Simulation summary

1. trigonal SnGe$_{12}$Si$_3$ [#156]: HSE theoretical lowest direct band-gap energy E$_{dir}$ 0.153 eV
2. cubic TaRu$_2$Cu [#225]: PBEsol+DMFT largest long-lived d-shell local moment in the paramagnetic state 0.147 μB, largest unscreened (instantaneous) d-shell local moment 1.492 μB, quasiparticle mass enhancement 1/Z 1.131
3. BaY2O4 [Fd-3m]: GGA-PBEsol elastic stiffness coefficient c$_{44}$ 47.82 GPa, VRH Poisson's ratio 0.364, longitudinal acoustic velocity (polycrystalline average) 5.500 km s⁻¹, transverse elastic wave velocity in the polycrystal 2.546 km s⁻¹, elastic Debye temperature θ$_D$ 330.6 K
4. trigonal ZrPt$_3$S$_8$ [#164]: rVV10 electron effective mass 0.51 m0
5. tetragonal Cu$_2$STe [#115], under biaxial strain of +0.8% in the (100) plane: DFT-LDA density of states within about 0.2 eV of the Fermi energy 0.637 states/eV per atom, mean magnitude of the group velocity on the Fermi surface 4.630 10⁵ m/s, energy difference ΔE with respect to the unstrained lattice 0.701 meV/atom, mean biaxial stress (tension positive) 0.510 GPa
6. magnesia, [001], [110] shear strain component = +4.5%: DFT-LDA (remark: without LO-TO splitting) maximum zone-center phonon frequency (no LO-TO splitting) 418 1/cm [expt.: unstrained MgO (rocksalt, Fm-3m): highest zone-centre phonon 396 cm⁻¹ (single crystal, 300 K, infrared spectroscopic ellipsometry)]
7. rhombohedral CdTlF$_6$ [#148]: HSE12s density of states within about 0.2 eV of the Fermi energy 0.347 states/eV per atom
8. V2Mn3Al [P4/mmm]: v2-sregTM (remark: doubtful) net magnetic moment μ 0.5 μ_B/atom
9. tetragonal La$_5$Te [#123]: r²SCAN density 6.352 g/cm3, average nearest-neighbor distance 3.548 angstrom, a-axis lattice constant 4.036 angstrom, unit-cell parameter c 13.19 angstrom, average distance from the La site to its first coordination shell 3.789 angstrom
10. indium(III) nitride, -2.4% strain applied along the [11$\bar{2}$0] axis: HSE theoretical bandgap 0.7 eV [expt.: unstrained InN (P63mc): band gap 0.7 eV (photoluminescence)]
11. trigonal TlMgScCl$_6$ [#149]: HSE elastic stiffness coefficient c$_{13}$ 11.77 GPa, elastic stiffness coefficient c$_{33}$ 18.49 GPa, elastic stiffness coefficient c$_{44}$ 6.41 GPa, VRH Poisson's ratio 0.311, longitudinal acoustic velocity (polycrystalline average) 3.100 km s⁻¹, transverse elastic wave velocity in the polycrystal 1.622 km s⁻¹
12. Mo2SbP [Pmn21]: HSE enthalpy of formation -0.2 eV/atom
13. Al5Sn [Cmmm]: HSE (remark: without LO-TO splitting) maximum zone-center phonon frequency (no LO-TO splitting) 287 1/cm
14. rock salt lead(II) selenide, [110], [001] shear strain component = +6.75%: GFN1-xTB (tight binding) lowest zone-center optical phonon frequency (negative if imaginary) -85.70 1/cm
15. orthorhombic Cs$_2$SnP$_2$ [#72]: DFT-LDA mean atomic volume 35 Å^3/atom
16. rhombohedral Al$_3$PO$_7$ [#160]: r2SCAN+rVV10 enthalpy of formation -3.1 eV/atom
17. tetragonal Rh$_5$Zn [#123], +2.4% (001) biaxial strain, out-of-plane dimension fixed: HSE lowest zone-center optical phonon frequency (negative if imaginary) 82.20 1/cm
18. monoclinic Nb$_4$InGa [#12]: RPA@r2SCAN (remark: doubtful: it includes the strain energy of another functional's geometry) enthalpy of formation -0.1 eV/atom
19. K2AuH5 [I4mm]: PBEsol+D3 B$_0$ 16 GPa
20. cubic Sc$_2$AlGa [#225]: DFT-LDA enthalpy of formation -0.6 eV/atom
21. rhombohedral In$_4$Al$_4$PAs$_7$ [#160]: HSE theoretical lowest direct band-gap energy E$_{dir}$ 1.313 eV, hole eff. mass (directional harmonic avg.) 0.244 m0
22. Sc3HfN4 [Cmmm]: MACE-MPA-0 (machine-learned potential) VRH shear modulus G 175.0 GPa, Young's modulus E in the Hill approximation 414.0 GPa, VRH Poisson's ratio 0.183, longitudinal acoustic velocity (polycrystalline average) 8.204 km s⁻¹, transverse elastic wave velocity in the polycrystal 5.113 km s⁻¹, elastic Debye temperature θ$_D$ 744.2 K
23. Ga4Al3As3Sb4 [R3m]: GGA-PBEsol elastic stiffness coefficient c$_{44}$ 29.41 GPa, VRH Poisson's ratio 0.265, Vickers hardness (empirical model) 4.865 GPa, longitudinal acoustic velocity (polycrystalline average) 4.561 km s⁻¹, transverse elastic wave velocity in the polycrystal 2.578 km s⁻¹, elastic Debye temperature θ$_D$ 287.3 K
24. rhombohedral Cu$_5$NiSn$_3$Sb$_3$ [#146]: GGA-PBEsol mean atomic volume 18 Å^3/atom
25. hexagonal Ga$_2$Sb [#194], -1.2% strain applied along the [0001] axis: GGA-PBEsol mean atomic volume 21 Å^3/atom
26. hexagonal Ru$_5$Ni [#187]: HSE density of states within about 0.2 eV of the Fermi energy 0.675 states/eV per atom, VRH shear modulus G 182.7 GPa, Young's modulus E in the Hill approximation 462.5 GPa, elastic stiffness coefficient c$_{11}$ 597.5 GPa, elastic stiffness coefficient c$_{12}$ 208.5 GPa, elastic stiffness coefficient c$_{13}$ 178.9 GPa
27. In2BiSbS6 [Pmn21]: r²SCAN theoretical bandgap 1.8 eV
28. TiTaSb [I4/mmm]: GGA-PBEsol (remark: without LO-TO splitting) maximum zone-center phonon frequency (no LO-TO splitting) 249 1/cm
29. HfZn [Pm-3m]: r²SCAN mean atomic volume 18 Å^3/atom
30. SrAuSn [P4/nmm]: SevenNet-l3i5 (machine-learned potential) mean atomic volume 29 Å^3/atom [expt.: SrAuSn (Pnma): volume 25.91 Å³/atom (diffraction)]
31. trigonal Ti$_2$W$_4$CN$_5$ [#156]: HSE mean atomic volume 10 Å^3/atom
32. monoclinic Cs$_2$GaScO$_4$ [#10]: HSE mean atomic volume 15 Å^3/atom